DFT results

## NaCl-type tin(II) sulfide
rSCAN results
calculated VBM–CBM gap: 0.00 eV
experiment: SnS (alpha-SnS, orthorhombic Pnma): band gap = 1.05 eV

## antifluorite magnesium silicide, +1% biaxial strain in (110), no Poisson relaxation
HSE06 results
calculated VBM–CBM gap: 0.57 eV
experiment: unstrained Mg2Si (antifluorite, Fm-3m): band gap = 0.77 eV (0 K, indirect)

## stishovite (silicon dioxide) (space group #136), -1.2% uniaxial deformation along [110]
HSE06@PBE results
calculated VBM–CBM gap: 7.63 eV
experiment: unstrained SiO2 (P42/mnm): optical gap = 8.75 eV (single crystal, 290 K, optical absorption threshold)

## ordered Zn₀.₇₅Cd₀.₂₅Se (space group #215)
PBEsol results
calculated VBM–CBM gap: 0.97 eV
experiment: Zn0.75Cd0.25Se (alloy, F-43m): band gap = 2.46 eV (film, 15 K, photoluminescence)

## CaGeO3 (space group R-3c)
HSE06@PBE results
calculated VBM–CBM gap: 4.65 eV

## B1 calcium sulphide, -2% uniaxial deformation along [001]
GW (G0W0 from PBE) results
calculated VBM–CBM gap: 3.99 eV
experiment: unstrained CaS (Fm-3m): band gap = 4.43 eV

## B₂NP (space group #156)
GFN1-xTB (tight binding) results
calculated VBM–CBM gap: 1.18 eV

## L12 ZrIr₃ (space group #221), (001)-plane biaxial strain: +3%
PBEsol results
calculated VBM–CBM gap: 0.00 eV

## wurtzite AlN (space group P63mc), +3% uniaxial strain along [11-20], other dimensions held
PBE results
calculated VBM–CBM gap: 3.72 eV
experiment: unstrained AlN (P63mc): band gap = 6.02 eV (298 K, direct)

## ZrSiC₂ (space group #160)
PBEsol results
calculated VBM–CBM gap: 0.00 eV

## BeZn2S3 (space group P3m1), +3% biaxial strain in the (10-10) plane, other dimensions held
PBEsol results
calculated VBM–CBM gap: 2.35 eV

## wurtzite cadmium selenide
B3LYP results
calculated VBM–CBM gap: 1.86 eV
experiment: band gap = 1.74 eV (hexagonal)

## Heusler LuNi₂Sn (space group #225)
WC results
calculated VBM–CBM gap: 0.00 eV

## PtAgCu2 (space group I-4m2)
r²SCAN results
calculated VBM–CBM gap: 0.00 eV

## ordered Ga₀.₅Al₀.₅N (space group #156)
RPBE results
calculated VBM–CBM gap: 2.61 eV

## BeHgS₂ (space group #160), +1.2% uniaxial deformation along [0001]
LAK results
calculated VBM–CBM gap: 1.23 eV